crystal & symmetry & method & remark & highest optical phonon frequency at Γ [1/cm] & experiment \\
\hline
wurtzite InAs & P63mc & r²SCAN & without LO-TO splitting & 212 & InAs (P63mc): highest zone-centre phonon 217.2 cm⁻¹ (nanostructure, 78 K, Raman scattering) \\
ZrSnSi2O8 & Immm & SevenNet-0 (machine-learned potential) & without LO-TO splitting & 857 & - \\